Crystal  Symmetry  Case  Functional  Remark  Result  expt.
RbCdP  P-6m2  -  PBEsol  -  shear modulus (Hill average) 19.60 GPa; Young's modulus (Hill average) 48.97 GPa; elastic constant C11 91.86 GPa; elastic constant C12 36.95 GPa; elastic constant C13 7.60 GPa  -
scheelite-type ScVO4  I41/a  +1.5% biaxial strain in the (001) plane  DD-r2SCANH  -  calculated band gap 4.35 eV  unstrained ScVO4 (I41/amd): optical gap = 3.49 eV (77 K, lowest band of the luminescence excitation spectrum)
Ca<sub>3</sub>Al<sub>2</sub>Te<sub>6</sub>  R3  -  r²SCAN  -  energy of formation -1.08 eV/atom  -
TaZnGaGe  I-4m2  -  HSE06  -  density of states within about 0.2 eV of the Fermi level 0.303 states/eV per atom; mean Fermi velocity 4.712 10⁵ m/s; shear modulus (Hill average) 81.60 GPa; Young's modulus (Hill average) 204.9 GPa; elastic constant C11 245.4 GPa; elastic constant C12 136.1 GPa  -
W<sub>3</sub>Fe  R-3m  -  HISS  -  density of states within about 0.4 eV of the Fermi level 0.382 states/eV per atom; largest spin moment on one atom 3.150 μB  -
Nb2VMn3  P4/mmm  +3% biaxial strain in the (110) plane  r²SCAN  -  volume 13.8 Å³/atom  -
CdGa4Sb4Te  R3m  -  PBEsol  without LO-TO splitting  top optical phonon 216 cm-1  -
Zr<sub>2</sub>FeAl<sub>3</sub>  R-3m  -  PBEsol  -  net moment 0.25 μB/atom  -
Ti<sub>3</sub>ZnAl<sub>2</sub>  Cmmm  -  r²SCAN  -  lattice constant a 3.945 Å; lattice constant b 11.83 Å; lattice constant c 4.049 Å; density 4.620 g/cm³; mean distance to the nearest neighbour 2.782 Å  -
RbKBaSrI<sub>6</sub>  R3  -  LDA  doubtful: it relaxed to a cell whose proportions differ from the given one's by over 8%  energy of formation -2.16 eV/atom  -
In2TiH6  C2/m  -  r2SCAN+rVV10  -  volume 10.5 Å³/atom  -
Y<sub>2</sub>In<sub>3</sub>Ga<sub>3</sub>P<sub>8</sub>  P3m1  -  PBEsol  -  energy of formation -0.42 eV/atom  -
InGa<sub>2</sub>AlP<sub>4</sub>  I-4  -  HSE06  -  volume 21.6 Å³/atom  -
Sr6Mg3ZnCu2  Cmmm  -  PET-MAD-S 1.6 (machine-learned potential)  -  transverse speed of sound in a polycrystal 1.970 km/s; elastic Debye temperature 205.9 K  -
ZrFe<sub>4</sub>Au  F-43m  -1.5% biaxial strain in the (001) plane, other dimensions held  EAM (force field)  -  energy relative to the unstrained cell 9.011 meV/atom; mean in-plane stress, positive in tension -7.355 GPa  -
KLi<sub>2</sub>VO<sub>4</sub>  I-42m  -  LDA+U  -  calculated band gap 4.09 eV  -